Simulation summary

formula; space group; case; experiment; functional; remark; result
HfW4NbC6; P3m1; on the lattice of HfTa4NbC6; -; PBEsol; -; electronic DOS in a window of about ±0.4 eV centered on the Fermi energy 0.446 states/eV per atom
W4Mo2Ir3Ag3; Pm; -2% biaxial strain in the (001) plane; -; PBEsol; -; "electronic DOS in a window of about ±0.4 eV centered on the Fermi energy 0.619 states/eV per atom; energy relative to the unstrained structure 20.58 meV/atom; average of the two in-plane principal stresses (tension taken as positive) -10.73 GPa"
nickel oxide (NiO); P4/nmm; -; -; r2SCAN+rVV10; -; electronic DOS in a window of about ±0.4 eV centered on the Fermi energy 0.697 states/eV per atom
Ti3Ta3C4Si2; P3m1; -; -; AM05; -; electronic DOS in a window of about ±0.4 eV centered on the Fermi energy 0.372 states/eV per atom
HfTi2Nb3C5N; Cm; +6.75% shear strain between [001] and [010]; -; PBEsol; -; "electronic DOS in a window of about ±0.4 eV centered on the Fermi energy 0.300 states/eV per atom; energy relative to the unstrained structure 37.32 meV/atom; shearing stress 16.60 GPa"
Mo3ReS8; P-6m2; -; -; r²SCAN; -; electronic DOS in a window of about ±0.4 eV centered on the Fermi energy 0.256 states/eV per atom
TiNbC2; P4/mmm; -; -; PBE; -; electronic DOS in a window of about ±0.4 eV centered on the Fermi energy 0.325 states/eV per atom
Pt3Ni5Si8; Cm; -; -; r²SCAN; -; electronic DOS in a window of about ±0.4 eV centered on the Fermi energy 0.288 states/eV per atom
C14 HfAl2; -; +3% biaxial strain in the (0001) plane, other dimensions held; -; r²SCAN; doubtful: the average over energy may be far from the value at the Fermi level itself, and can even change the other way; electronic DOS in a window of about ±0.4 eV centered on the Fermi energy 0.359 states/eV per atom
PbSi6C4Ge3; R3m; -; -; LAK; -; electronic DOS in a window of about ±0.4 eV centered on the Fermi energy 0.220 states/eV per atom
Cd4Hg2S3Se3; P-3m1; -; -; PBE; doubtful; electronic DOS in a window of about ±0.4 eV centered on the Fermi energy 0.240 states/eV per atom
Ti3C2Ge MAX phase; -; at 4.5 GPa; -; PBEsol; -; electronic DOS in a window of about ±0.4 eV centered on the Fermi energy 0.298 states/eV per atom
In6Sb5N; P31m; -2.4% biaxial strain in the (0001) plane; -; r²SCAN; -; "electronic DOS in a window of about ±0.4 eV centered on the Fermi energy 0.077 states/eV per atom; energy relative to the unstrained structure 13.19 meV/atom; average of the two in-plane principal stresses (tension taken as positive) -2.874 GPa"
Ag8Cu7Al; P3m1; +1.5% uniaxial strain along [11-20]; -; PBE; doubtful; electronic DOS in a window of about ±0.4 eV centered on the Fermi energy 0.292 states/eV per atom
Nb7Ni6; R-3m; -; -; r²SCAN; -; electronic DOS in a window of about ±0.4 eV centered on the Fermi energy 0.983 states/eV per atom
NbTiN2; P-6; on the lattice of NbRuN2; -; LDA; -; electronic DOS in a window of about ±0.4 eV centered on the Fermi energy 0.423 states/eV per atom
W4GeSi7; Amm2; at 8 GPa; -; vdW-DF-cx; -; electronic DOS in a window of about ±0.4 eV centered on the Fermi energy 0.120 states/eV per atom
AlB2As3; R32; -; -; PBE; -; electronic DOS in a window of about ±0.4 eV centered on the Fermi energy 0.328 states/eV per atom
PtMn; P4/mmm; +1.5% shear strain between [100] and [001]; unstrained PtMn (P4/mmm): ordered moment 4.3 μB (powder, for Mn, 295 K, neutron diffraction); PBEsol; -; "electronic DOS in a window of about ±0.4 eV centered on the Fermi energy 0.524 states/eV per atom; maximum local spin moment 3.545 μB"
Ti3TaSi8; Cm; -; -; PBEsol; -; electronic DOS in a window of about ±0.4 eV centered on the Fermi energy 0.339 states/eV per atom
MoV3O8; C2/m; -; -; LDA; -; "electronic DOS in a window of about ±0.4 eV centered on the Fermi energy 0.660 states/eV per atom; maximum local spin moment 0.004 μB"
TiMo2TaTe8; Pmm2; -; -; rVV10; -; electronic DOS in a window of about ±0.4 eV centered on the Fermi energy 0.650 states/eV per atom
Ti3NbN4; R-3m; -; -; PBEsol; -; electronic DOS in a window of about ±0.4 eV centered on the Fermi energy 0.414 states/eV per atom
VW3S2Se6; Pm; -; -; rev-vdW-DF2; doubtful; electronic DOS in a window of about ±0.4 eV centered on the Fermi energy 0.273 states/eV per atom
Nb2PtNiSi2; P21/m; -; -; PBE; -; electronic DOS in a window of about ±0.4 eV centered on the Fermi energy 0.520 states/eV per atom
monoclinic cobalt diantimonide; P21/c; +2% biaxial strain in the (001) plane; -; PBEsol; -; "electronic DOS in a window of about ±0.4 eV centered on the Fermi energy 0.302 states/eV per atom; energy relative to the unstrained structure 11.56 meV/atom; average of the two in-plane principal stresses (tension taken as positive) 4.691 GPa"
FeNbS4; Pm; -; -; MS2; -; electronic DOS in a window of about ±0.4 eV centered on the Fermi energy 0.474 states/eV per atom
ZrHf3Si4; Cmc21; Cmc21 order with 40% unlike pairs; -; PBEsol; -; electronic DOS in a window of about ±0.4 eV centered on the Fermi energy 0.276 states/eV per atom
Ti3Ta3Al2C4; P3m1; -; -; PBEsol; -; electronic DOS in a window of about ±0.4 eV centered on the Fermi energy 0.319 states/eV per atom
AlBSb2; Amm2; -; -; rVV10; doubtful; electronic DOS in a window of about ±0.4 eV centered on the Fermi energy 0.328 states/eV per atom
Ta8C5; R-3m; -; -; r²SCAN; -; electronic DOS in a window of about ±0.4 eV centered on the Fermi energy 0.405 states/eV per atom
NbWMo2S8; P3m1; -; -; LDA; doubtful; electronic DOS in a window of about ±0.4 eV centered on the Fermi energy 0.188 states/eV per atom